PBEsol run on TaPO5 in P4/nmm finished: average volume per atom = 11.9 Å3/atom [measured: TaPO5 (P21/c): volume 14.08 Å³/atom (diffraction)]
SevenNet-l3i5 (machine-learned potential) run on PbSn in Pmma finished: average volume per atom = 41.5 Å3/atom
PBE+D3(BJ) run on TiSnS2Se2 in Pm finished: average volume per atom = 22.3 Å3/atom
PBEsol run on HfNb2Mo3N6 in P-62m finished: average volume per atom = 10.4 Å3/atom
rev-vdW-DF2 run on Si2GeC in P-4m2 finished: average volume per atom = 15.4 Å3/atom
PBEsol run on BaPb3 in R-3m finished: average volume per atom = 32.5 Å3/atom
PET-OMAD-S (machine-learned potential) run on TiHfCN in R3m finished: average volume per atom = 10.7 Å3/atom
LDA run on TiTaGe2Si2 in F222 finished: average volume per atom = 14.5 Å3/atom
SevenNet-l3i5 (machine-learned potential) run on CuCrS2 in R3m finished: average volume per atom = 16.4 Å3/atom [measured: volume 16.35 Å³/atom (diffraction)]
r2SCAN run on vacancy-ordered double perovskite Cs2PtCl6 finished: average volume per atom = 30.7 Å3/atom [measured: volume 29.41 Å³/atom (diffraction)]
PBE run on Sc3AlN4 in R-3m finished: average volume per atom = 10.8 Å3/atom
LDA run on Ag3Zn in C2/m finished: average volume per atom = 15.4 Å3/atom
SevenNet-0+D3(BJ) (machine-learned potential) run on pyrochlore Y2Zr2O7 finished: average volume per atom = 13.3 Å3/atom
SevenNet-l3i5 (machine-learned potential) run on GeSiO4 in P21/c finished: average volume per atom = 8.8 Å3/atom
LDA+U run on InAlZnO4 in R3m finished: average volume per atom = 10.9 Å3/atom
r2SCAN run on metacinnabar (HgS) finished: average volume per atom = 26.2 Å3/atom [measured: volume 25.05 Å³/atom (diffraction)]
PBE run on TiVO4 in Cmmm finished: average volume per atom = 10.4 Å3/atom
r2SCAN run on MgMn6Sn3Ge3 in P-6m2 finished: average volume per atom = 16.5 Å3/atom
PET-OMat-S (machine-learned potential) run on TiWO4 in P-421m (remark: doubtful: it relaxed to a cell whose proportions differ from the given one's by over 8%) finished: average volume per atom = 11.6 Å3/atom
LDA run on Hf3W3C5N in P31m finished: average volume per atom = 11.0 Å3/atom
PBEsol run on CdHgSTe in P3m1 finished: average volume per atom = 29.4 Å3/atom
r2SCAN run on Sc3Al in P63/mmc finished: average volume per atom = 21.7 Å3/atom
r²SCAN+D3(BJ) run on Sb2SSeTe in R3m finished: average volume per atom = 27.7 Å3/atom
PET-MAD-S 1.6 (machine-learned potential) run on ScInN2 in P-4m2 finished: average volume per atom = 15.1 Å3/atom